crystal; symmetry; system; method; remark; volume per atom [Å³ per atom]; lab value
SbTe; Fm-3m; started as R-3m; PBE+D3(BJ); -; 30; -
Sr2TiNbO6; I4/m; +2% uniaxial strain along [100]; r2SCAN; -; 13; -
Au2S; Pn-3m; at 3 GPa; PBEsol; doubtful; 24; Au2S (Pn-3m) at ambient pressure: volume 21.09 Å³/atom (diffraction)
OsSbSe; P21/c; +1.6% biaxial strain in the (001) plane; PBEsol; -; 20; -
PbZnSe2; R-3m; -; SevenNet-l3i5 (machine-learned potential); -; 24; -
NaCuH2S2; Pccm; -; PBE; -; 17; -
magnesium selenide (MgSe); P63mc; -; PBE; -; 27; -
LiAlO2; R3m; -; PBEsol; -; 9; LiAlO2 (P41212): volume 10.52 Å³/atom (diffraction)
La2MnFeO6; P4/mmm; -; PBE; -; 12; -
GaAlN2; Pm; +0.75% biaxial strain in the (100) plane; PBEsol; -; 9; -
Co3In2Te2; R-3m; -; PET-OMat-S (machine-learned potential); -; 19; -
PdNiGe2; P21/m; -; PET-OMat-S (machine-learned potential); -; 15; -
zirconium(III) nitride (ZrN); P63/mmc; +2.25% biaxial strain in the (10-10) plane; PBE; -; 13; unstrained ZrN (Fm-3m): volume 11.99 Å³/atom (diffraction)
B2 CoFe; Pm-3m; at 7.5 GPa; SCAN; -; 11; CoFe (Pm-3m) at ambient pressure: volume 11.66 Å³/atom (diffraction)
RhCo7; C2/m; +2% uniaxial strain along [001]; PBEsol; -; 11; -
LiScZn2O4; P4/mmm; -; rigid-ion Morse (force field); -; 11; -
Ti8Si5Ge3; Pm; -; MACE-MPA-0 (machine-learned potential); -; 15; -
chalcopyrite CuBS2; -; -0.5% biaxial strain in the (001) plane; PBEsol; -; 14; -
Hf4NbN5; I4/mmm; -; PBE; -; 11; -
KInTe2; I4/mcm; +3% biaxial strain in the (110) plane; PET-MAD-S 1.6 (machine-learned potential); -; 37; unstrained KInTe2 (I4/mcm): volume 33.53 Å³/atom (diffraction)
Cs2HgBiF6; Fm-3m; at 2 GPa; PBEsol; -; 21; -
InSnTe2; P4/mmm; -1% biaxial strain in the (001) plane; MACE-MPA-0 (machine-learned potential); -; 32; -
L12 PdFe3; -; -; PET-OMat-S (machine-learned potential); -; 13; volume 13.91 Å³/atom (diffraction)
Au3Cu3Sn5Bi; P3m1; -; MACE-MPA-0 (machine-learned potential); -; 22; -
Ga6Al2TeSe7; P3m1; -1% biaxial strain in the (10-10) plane; r2SCAN+D3(BJ); -; 25; -
copper(II) metasilicate (CuSiO3); Pmn21; -; SevenNet-l3i5 (machine-learned potential); -; 14; CuSiO3 (R-3): volume 15.50 Å³/atom (diffraction)
V2Co3Cu3; C2/m; -4.5% uniaxial strain along [001]; PBEsol; -; 11; -
Hg2Cd3S4Se; R3m; -; Stillinger-Weber (force field); -; 26; -
Cd5SnS2Se4; P3m1; -; PBEsol; -; 28; -
CsSnClBr2; P4/mmm; -; LDA; -; 35; -
HfMoO5; I4mm; at 7.5 GPa; PET-OMat-S (machine-learned potential); -; 18; -
WMo3N4; P63mc; -; PBEsol; -; 10; -